YFe₂O₅ (P1̄) by r2SCAN+U → volume 11.7 Å³/atom
Al4Nb3O14 (P3) by r²SCAN → volume 10.2 Å³/atom
WAs2 (C2/m) by r²SCAN → volume 17.0 Å³/atom
BaZr₄NbRu₂Bi (P4/nmm) by r²SCAN → volume 23.8 Å³/atom
Ba₂AgO₃ (Immm) by r2SCAN+rVV10 → volume 17.9 Å³/atom
Ti₈C₇ (P4₃32) by r²SCAN → volume 10.9 Å³/atom
La₄Al₃O₁₀ (I4/mmm) by r²SCAN → volume 11.7 Å³/atom
Co2Ga2GeSb (R3m) by PBEsol → volume 15.7 Å³/atom
K5Pa4Ir12Si12 (Cmmm) by r2SCAN+rVV10 → volume 23.2 Å³/atom
TaRe₃N₆ (P6₃/mcm) by r²SCAN → volume 11.0 Å³/atom
Nb₂Se₃ (P2₁/m) by r²SCAN → volume 20.6 Å³/atom; vs measured: volume = 20.02 Å³/atom (diffraction)
Mg₅CdS₆ (C2/m) by r²SCAN → volume 18.1 Å³/atom
RbZr₅ON₅ (P2₁/m) by r²SCAN → volume 13.2 Å³/atom
Ca2LaCd2Ge2O8(AsO4) (I41/acd) by r²SCAN → volume 13.2 Å³/atom
MnFe4Co2Al (Pmma) by r²SCAN → volume 11.9 Å³/atom
NaGdCd₁₀O₈S₄ (P1) by r²SCAN → volume 19.0 Å³/atom